DFT results

SCAN predicts that zirconium triselenide (ZrSe$_{3}$) (P2$_{1}$/m, No. 11) has a formation energy of -1.21 eV per atom.

AM05 gives ErPt$_{2}$ Laves phase a cell parameter a of 7.542 Å. Experiment gives ErPt2 (Fd-3m) a = 7.575 Å (diffraction).

AM05 gives beta-palladium monohydride a volume of 8.4 Å^3/atom. Measurements on PdH (Fm-3m) find a volume of 8.12 Å³/atom (diffraction).

B3LYP gives C16 Zr2Ni (I4/mcm) a formation energy of -0.32 eV per atom. When it is measured, the formation enthalpy is -93.61 kJ/mol (298 K, direct synthesis calorimetry).

r²SCAN predicts that tetragonal CeC2 (I4/mmm) has a cell parameter a of 3.829 Å and a unit cell dimension c of 6.405 Å. Experiment gives CeC2 (I4/mmm) a = 3.878, c = 6.488 Å.

HSE06+D3 gives titanium carbosilicide MAX phase a cell parameter a of 3.006 Å and a unit cell dimension c of 17.376 Å. When it is measured, a = 3.07, c = 17.67 Å.

r2SCAN+rVV10 gives CsCl-type cobalt monoaluminide a cell parameter a of 2.828 Å. In the lab, it shows a = 2.854 Å (β).

PBE0 gives Ba$_{3}$Gd$_{2}$P$_{4}$S$_{16}$ (Pbcn, No. 60) a local spin moment on Gd of 7.00 Bohr magnetons.

HSE06 gives samarium scandium oxide (SmScO$_{3}$) (Pnma, No. 62) (remark: 4f levels left out) a computed minimum direct band gap of 6.26 eV. As measured, SmScO3 (Pnma) has a band gap of 5.55 eV (film, ellipsometry).

HSE06 gives defect chalcopyrite mercury indium selenide a formation energy of -0.58 eV per atom.

LDA gives Nd10OSe14 (I41/acd) a formation energy of -2.05 eV per atom.

vdW-DF3-opt2 predicts that Nb5Si3 (I4/mcm) has a cell parameter a of 6.577 Å and a unit cell dimension c of 11.864 Å. Experiment gives Nb5Si3 (I4/mcm) a = 10, c = 5.07 Å (β, W5Si3 type).